Within PBEsol, S5 Se2 Te1 Zr4 (space group Cm) is found to have a cell volume per atom of 24.0 Å³/atom.
Within PBEsol, ZrS (space group P63/mmc) is found to have a cell volume per atom of 17.1 Å³/atom. When ZrS (P4/nmm) is measured, the volume is 19.88 Å³/atom (diffraction).
Within r2SCAN, Ba2 O9 Sr1 Ti3 (space group Pmm2) (uniaxial strain ∥ [100]: +0.5%) is found to have a cell volume per atom of 12.6 Å³/atom.
1T-SnSe2 (space group P-3m1) ((0001) in-plane biaxial strain of +2%) was studied in PET-OMat-S+D3(BJ) (machine-learned potential), where its cell volume per atom equals 25.4 Å³/atom. In the lab, unstrained SnSe2 (P-3m1) shows a volume of 25.73 Å³/atom (diffraction).